Calculated properties

GGA-PBEsol gives CoTiAl (I4mm) a Debye temperature from elastic constants of 515.2 K. PBE+U predicts that Tl2Cr3VO8 (R-3m) has a cell parameter a of 6.341 angstrom and a c of 15.68 angstrom. MACE-MPA-0 (machine-learned potential) gives InAuPdSn (P3m1) a ΔH_f of -0.36 eV atom⁻¹. Measurements on Au (Fm-3m) find a shear modulus of 27 GPa (fcc), a Young's modulus of 78.5 GPa (fcc), a C11 of 187 GPa (fcc, single crystal) and a C12 of 162 GPa (fcc). rev-vdW-DF2 gives fcc Au an electronic DOS in a window of about ±0.2 eV centered on the Fermi energy of 0.291 states/eV per atom, a mean magnitude of the group velocity on the Fermi surface of 13.17 10⁵ m/s, a Voigt–Reuss–Hill shear modulus of 22.21 GPa, an E_VRH of 63.67 GPa, an elastic constant C11 of 176.3 GPa and an elastic constant C12 of 151.6 GPa. r²SCAN predicts that Ag3Sb (Pmm2) (-2% biaxial strain in the (100) plane) has an electronic DOS in a window of about ±0.2 eV centered on the Fermi energy of 0.269 states/eV per atom and an average in-plane stress (σ_xx + σ_yy)/2 (tensile > 0) of -1.104 GPa. LDA predicts that SrTaNb2O6 (Amm2) (+1.6% [001] uniaxial strain) has a V/N of 12.4 Å^3/atom. PET-OMAD-S (machine-learned potential) gives Zn4ZrSb2As2 (P4/mmm) ((001)-plane biaxial strain: -3%) a V/N of 21.0 Å^3/atom. When Ba4Sb2O (I4/mmm) is measured, the volume is 33.55 Å³/atom (diffraction). GGA-PBEsol predicts that anti-Ruddlesden-Popper Ba4Sb2O (I4/mmm) has a V/N of 35.0 Å^3/atom. PET-MAD-S 1.6 (machine-learned potential) gives Cs2AuF4 (I4/mmm) ((001)-plane biaxial strain: +2.4%) a V/N of 22.6 Å^3/atom. GGA-PBEsol gives Ti4BNS2 (P-3m1) a cell parameter a of 3.194 angstrom, a c of 11.12 angstrom, a D_calc of 4.742 g/cm3 and an average distance from each atom to its closest neighbor of 2.236 angstrom. HSE06@PBE predicts that Mg5ZnO6 (C2/m) (-3.6% [100] uniaxial strain, lateral dimensions fixed) has a computed smallest valence-to-conduction band gap at the same k-point of 6.095 eV. When unstrained Na3Sb (hexagonal, P63/mmc) is measured, a = 5.366, c = 9.515 Å and the density is 2.67 g/cm³ (calculated density). GGA-PBEsol predicts that Na3As-type Na3Sb ((0001)-plane biaxial strain: -1.5%) has a cell parameter a of 5.224 angstrom, a c of 9.463 angstrom, a D_calc of 2.832 g/cm3, an average distance from each atom to its closest neighbor of 3.084 angstrom, a shortest Sb–neighbor distance in the first coordination shell of 3.016 angstrom and a longest center-to-vertex distance in the Sb coordination polyhedron of 3.405 angstrom. r²SCAN gives NbMoS3Se (P3m1) (at 1.5 gigapascals) an electronic DOS in a window of about ±0.4 eV centered on the Fermi energy of 0.347 states/eV per atom. PET-OMAD-S+D3(BJ) (machine-learned potential) gives Sb2SeTe2 (R3m) an elastic constant C44 of 44.63 GPa and a Poisson's ratio from the Hill-averaged bulk and shear moduli of 0.288. PET-OMat-S (machine-learned potential) gives FeCoB2 (Imma) a lowest zone-center optical phonon frequency (negative if imaginary) of 175.0 cm^-1. PET-OMat-S (machine-learned potential) predicts that Ga2AlN3 (R3) ((0001)-plane biaxial strain: -1.2%) has an E_strained − E_unstrained of 4.306 meV per atom and an average in-plane stress (σ_xx + σ_yy)/2 (tensile > 0) of -5.227 GPa. GLLB-SC predicts that Ge2SbAsTe5 (P3m1) has a computed energy band gap of 0.32 eV. PET-MAD-S 1.6 (machine-learned potential) predicts that NbMoN2 (P-3m1) (+1.5% biaxial strain in the (0001) plane) has a V/N of 10.6 Å^3/atom. MACE-MPA-0 (machine-learned potential) gives ZrSiN2O (Cm) a Voigt–Reuss–Hill shear modulus of 50.85 GPa, an E_VRH of 127.7 GPa, a Poisson's ratio from the Hill-averaged bulk and shear moduli of 0.255, a speed of sound (longitudinal, polycrystalline) of 6.494 km s⁻¹, a speed of sound (shear waves, polycrystal) of 3.724 km s⁻¹ and a Debye temperature from elastic constants of 501.7 K. WC predicts that MgTaO3 (Pm-3m) has an electronic DOS in a window of about ±0.2 eV centered on the Fermi energy of 0.304 states/eV per atom. PET-OMat-S (machine-learned potential) predicts that GeAs2S2Te2 (I-4m2) has a lowest zone-center optical phonon frequency (negative if imaginary) of -223.4 cm^-1. LDA predicts that Ba2HfTiO6 (Pmm2) has a cell parameter a of 4.052 angstrom, a b of 8.024 angstrom, a c of 4.091 angstrom, a D_calc of 7.453 g/cm3 and an average distance from each atom to its closest neighbor of 2.124 angstrom. rev-vdW-DF2 predicts that Sn3ZnO4 (R3m) has a m_h* (harmonic average over directions) of 1.565 m_0. GGA-PBEsol predicts that InAlGa2As2Bi2 (Pm) has a V/N of 28.4 Å^3/atom. GFN1-xTB (tight binding) gives Si2CGe (P3m1) (+1.5% [1-100] uniaxial strain) an electronic DOS in a window of about ±0.4 eV centered on the Fermi energy of 0.181 states/eV per atom. LAK gives CuRhAs (P-62m) an electronic DOS in a window of about ±0.2 eV centered on the Fermi energy of 0.384 states/eV per atom. Experimentally, unstrained LiF (Fm-3m) has a band gap of 13.6 eV (direct). GW (G₀W₀@PBE) predicts that rock-salt LiF (-1% [001] uniaxial strain) has a computed energy band gap of 13.32 eV. GGA-PBEsol gives MgZnO2 (Pmn2_1) (+1% (001) biaxial strain, out-of-plane dimension fixed) a lowest zone-center optical phonon frequency (negative if imaginary) of 77.69 cm^-1, a mean high-frequency relative permittivity of 3.715 and a directionally averaged long-wavelength refractive index of 1.927. HSE06@PBE gives Cs4PbBr6 (R-3c) (keeping the Cs4PbI6 lattice) a computed smallest valence-to-conduction band gap at the same k-point of 4.624 eV. When AlTaO4 (alumotantite, Pbcn) is measured, the density is 7.47 g/cm³. GGA-PBE gives AlTaO4 (P1) a D_calc of 5.856 g/cm3, an average distance from each atom to its closest neighbor of 1.834 angstrom, a cell parameter a of 6.625 angstrom, a b of 6.633 angstrom and a c of 7.845 angstrom. GGA-PBE predicts that CuSeO4 (Cmcm) has a lowest zone-center optical phonon frequency (negative if imaginary) of 32.22 cm^-1. rev-vdW-DF2 predicts that Zr7NbC4 (R3m) (keeping the Ti7NbC4 lattice) has a computed energy band gap of 0.00 eV.